compound & symmetry & method & result & expt. \\
\hline
GeTiCSn & P3m1 & AM05 & DOS within ~0.2 eV of E$_{F}$ 0.688 states/eV per atom; average Fermi velocity 2.750 10⁵ m/s & - \\
Fe2P & Fm-3m & GGA-PBEsol & mean atomic volume 11.4 A^3/atom & Fe2P (P-62m): volume 11.46 Å³/atom (295 K, diffraction) \\